Simulation summary

Task: estimate the PET-MAD-S 1.6 (machine-learned potential) result for SrPbF6 (space group Fm-3m).
Answer: lowest zone-centre optic mode frequency (negative when imaginary) -42.02 cm-1

Task: estimate the DFT-r2SCAN result for ordered In0.4Al0.6As0.8Sb0.2 (space group Cm).
Answer: length of lattice vector a 13.85 Å, unit cell dimension b 4.205 Å, unit-cell edge length c 10.28 Å, mass density 4.649 g/cm3, mean nearest-neighbour distance 2.513 Å and conventional unit cell angle β 119.2 deg

Q: What does MACE-MPA-0 (machine-learned potential) give for CoPdAg2In (space group P3m1) ((0001) in-plane biaxial strain of +2.4%)?
A: The elastic strain energy is 9.815 meV/atom and the average in-plane normal stress (+ tensile, − compressive) is 3.478 GPa.

Task: estimate the DFT (LDA) result for tetragonal SnTiO3 (space group P4mm).
Answer: atomic volume 12.3 Å3/atom

Task: estimate the DFT-PBEsol result for ordered BeMgSe1.5Te0.5 (space group R3m) (-1% [1-100] uniaxial strain).
Answer: lowest zone-centre optic mode frequency (negative when imaginary) 20.17 cm-1

Task: estimate the PET-OMat-S (machine-learned potential) result for ZrNbAl4 (space group F-43m) (+1% biaxial strain in the (001) plane).
Answer: lowest zone-centre optic mode frequency (negative when imaginary) 126.7 cm-1

Task: estimate the HSE12 result for Cd2La2CuAgP4 (space group Cm) (at the lattice parameters of Mg2La2CuAgP4).
Answer: theoretical electronic band gap 1.10 eV

Q: What does HSE06+D3(BJ) give for VWS3Se (space group P3m1)?
A: The shear modulus (VRH average) is 49.10 GPa, the Young's modulus (Voigt–Reuss–Hill average) is 119.2 GPa, the elastic stiffness constant C11 is 235.4 GPa, the elastic stiffness constant C12 is 61.01 GPa, the elastic stiffness constant C13 is 12.51 GPa and the elastic stiffness constant C33 is 82.27 GPa.

Task: estimate the DFT-HSE06 result for AuAg (space group Fd-3m).
Answer: theoretical electronic band gap 0.00 eV

Task: estimate the DFT-PBEsol result for CuAg2SbTe4 (space group Cmmm) (remark: doubtful: the cell and its end members may not have kept one structure).
Answer: ΔH_mix relative to Ag3SbTe4 (C2/m) and Cu3SbTe4 (C2/m) -4.482 meV/atom

Q: What does LAK give for Ta3Ru (space group Pm-3n)?
A: The atomic volume is 17.6 Å3/atom.

Task: estimate the DFT-PBEsol result for CaC2-II (remark: without LO-TO splitting).
Answer: maximum zone-center phonon frequency (no LO-TO splitting) 1878 cm-1
When it is measured, the highest zone-centre phonon is 1874 cm⁻¹ (powder, Raman).

Task: estimate the r²SCAN+rVV10 result for AgSn (space group P21/m).
Answer: formation energy from the elements 0.09 eV per atom

Q: What does SevenNet-l3i5 (machine-learned potential) give for NaY2AgSe4 (space group P2/m) (-1% [010] uniaxial strain)?
A: The elastic strain energy is 0.551 meV/atom and the uniaxial tensile stress (negative in compression) is -0.694 GPa.

Task: estimate the PET-OMat-S (machine-learned potential) result for HfRhNiCu (space group Pmmm).
Answer: atomic volume 14.1 Å3/atom

Task: estimate the DFT (LDA) result for TiMoGe (space group Pmmn).
Answer: DOS near EF (about ±0.2 eV) 0.635 states/eV per atom

Q: What does rVV10 give for Mo2WSe6 (space group Cm) (at 1 GPa) (remark: without LO-TO splitting)?
A: The maximum zone-center phonon frequency (no LO-TO splitting) is 323 cm-1.

Q: What does DFT-PBEsol give for ZnS (space group P3m1) (-1.5% equibiaxial strain in (10-10), other strain components zero)?
A: The lowest zone-centre optic mode frequency (negative when imaginary) is 32.05 cm-1.

Task: estimate the DFT-PBEsol result for Ta3Cu (space group Cmmm).
Answer: DOS near EF (about ±0.2 eV) 0.832 states/eV per atom, mean Fermi velocity ⟨vF⟩ 4.232 10⁵ m/s, shear modulus (VRH average) 62.70 GPa, Young's modulus (Voigt–Reuss–Hill average) 170.1 GPa, Poisson's ratio (Hill) 0.356 and speed of sound (longitudinal, polycrystalline) 4.253 km s⁻¹

Q: What does DFT-PBEsol give for LaCu2Ni3 (space group P6/mmm)?
A: The formation energy from the elements is -0.24 eV per atom.
When it is measured, the formation enthalpy is -128.3 kJ/mol, or -0.2216 eV/atom (298 K).

Q: What does rVV10 give for HfVS2Te2 (space group P-6m2)?
A: The incompressibility is 39 GPa.

Q: What does mBEEF give for Ti3S (space group R-3c)?
A: The formation energy from the elements is -0.59 eV per atom.

Task: estimate the DFT-r2SCAN result for CsLaSe2 (space group P-3m1) (remark: without LO-TO splitting).
Answer: maximum zone-center phonon frequency (no LO-TO splitting) 163 cm-1

Q: What does DFT-r2SCAN give for BeCd3SeTe3 (space group Pmm2)?
A: The direction-averaged hole mass mh (harmonic mean) is 0.248 mₑ.

Task: estimate the DFT-r2SCAN result for InS (space group Pnnm).
Answer: lowest zone-centre optic mode frequency (negative when imaginary) 41.42 cm-1, ⟨ε∞⟩ 7.828 and static refractive index n(0) averaged over directions 2.798

Q: What does DFT-r2SCAN give for SrAl4O7 (space group C2/c) (uniaxial strain ∥ [010]: +2%, transverse dimensions constant)?
A: The elastic strain energy is 3.274 meV/atom and the uniaxial tensile stress (negative in compression) is 3.987 GPa.

Task: estimate the DFT-PBEsol result for CaBe2PAs (space group I4mm) (remark: without LO-TO splitting).
Answer: maximum zone-center phonon frequency (no LO-TO splitting) 553 cm-1

Q: What does DFT-PBEsol give for LaPt2Au (space group P4/mmm)?
A: The atomic volume is 18.9 Å3/atom.

Task: estimate the HSE06+D3(BJ) result for CdSbO2F (space group P21/m) ((100) in-plane biaxial strain of +0.5%) (remark: without LO-TO splitting).
Answer: maximum zone-center phonon frequency (no LO-TO splitting) 689 cm-1

Task: estimate the DFT-PBEsol result for VPd2Au (space group Fmmm).
Answer: DOS near EF (about ±0.4 eV) 0.796 states/eV per atom, shear modulus (VRH average) 83.61 GPa, Young's modulus (Voigt–Reuss–Hill average) 219.9 GPa, largest normal-mode wavenumber at the simulation cell's Brillouin-zone center 227.8 cm-1, max. atomic spin moment ms 1.452 μB and Poisson's ratio (Hill) 0.315

Task: estimate the DFT-PBEsol result for WV2C2Si (space group P63/mmc).
Answer: elastic stiffness constant C33 363.1 GPa, elastic stiffness constant C44 180.0 GPa, Poisson's ratio (Hill) 0.272, speed of sound (longitudinal, polycrystalline) 7.097 km s⁻¹, shear sound speed (polycrystalline) 3.973 km s⁻¹ and θD from elastic constants 593.8 K

Q: What does PET-OMAD-S (machine-learned potential) give for TaMoRuPt (space group Pmmm) (remark: without LO-TO splitting)?
A: The maximum zone-center phonon frequency (no LO-TO splitting) is 225 cm-1.